Calculated properties

At the rVV10 level, ordered Bi2S1.5Te1.5 (C2/m) shows a cell volume per atom of 32.3 Å^3/atom.

According to SevenNet-0+D3(BJ) (machine-learned potential), ordered WSe1.25Te0.75 (Cm) ((100) in-plane biaxial strain of +2.4%) has a cell volume per atom of 22.7 Å^3/atom.

At the PBE+U level, Mg2CrMoO8 (Amm2) shows a cell volume per atom of 13.2 Å^3/atom.

According to GFN1-xTB (tight binding), SnSi7 (R3) has a cell volume per atom of 20.5 Å^3/atom.

At the PET-MAD-S 1.6 (machine-learned potential) level, RuMoN2 (R-3m) shows a cell volume per atom of 9.8 Å^3/atom.

At the DFT (PBE) level, In2AlGaS6 (R3) shows a cell volume per atom of 20.4 Å^3/atom.

At the rev-vdW-DF2 level, NbPtSe2Te2 (P2/m) shows a cell volume per atom of 25.2 Å^3/atom.

According to DFT (PBEsol), Li2CdPb (P-6m2) has a cell volume per atom of 21.4 Å^3/atom. In experiments on Li2CdPb (F-43m), the volume is 19.97 Å³/atom (diffraction).

According to DFT (PBE), Ge2ZrHfO6 (P4/mmm) has a cell volume per atom of 13.9 Å^3/atom.

At the EAM (force field) level, W2Ta (I4/mmm) shows a cell volume per atom of 16.4 Å^3/atom.

At the DFT (PBE) level, willemite-II Si3N4 (I-43d) (under uniaxial strain of +3% in the [001] direction) shows a cell volume per atom of 9.8 Å^3/atom. Experiment gives unstrained Si3N4 (P63/m) a volume of 10.39 Å³/atom (200 K, diffraction).

According to DFT (PBEsol), Cr2GaC MAX phase (P63/mmc) (-3% uniaxial strain along [1-100]) has a cell volume per atom of 10.6 Å^3/atom.

According to DFT (LDA), Fe2CO (R-3m) has a cell volume per atom of 8.2 Å^3/atom.

At the r2SCAN+rVV10 level, WSSe (P-3m1) shows a cell volume per atom of 19.3 Å^3/atom.

At the DFT (LDA) level, Hf3Mo3C2N4 (P3m1) ((11-20) in-plane biaxial strain of -0.75%) shows a cell volume per atom of 10.7 Å^3/atom.

At the SevenNet-0 (machine-learned potential) level, columbite-type SnO2 shows a cell volume per atom of 12.4 Å^3/atom. Experiment gives SnO2 (P42/mnm) a volume of 11.91 Å³/atom (diffraction).